With r²SCAN, we obtain for CGeV2 (space group No. 194) a density of electronic states g(E) within roughly 0.2 eV on either side of the Fermi level of 0.599 states/eV per atom. Calculations on GaNbO6Sr2 (space group No. 123) with GGA-PBE yield a computed direct band gap of 1.468 eV. Experiment gives GaNbO6Sr2 (I4/m) a band gap of 3.8 eV (powder, diffuse reflectance). With GGA-PBEsol, we obtain for AlN4Sc2Y (space group No. 139) an incompressibility of 201 GPa. Calculations on rutile-type O2Zr with PET-MAD-S 1.6 (machine-learned potential) yield an elastic tensor component C44 of 95.25 GPa.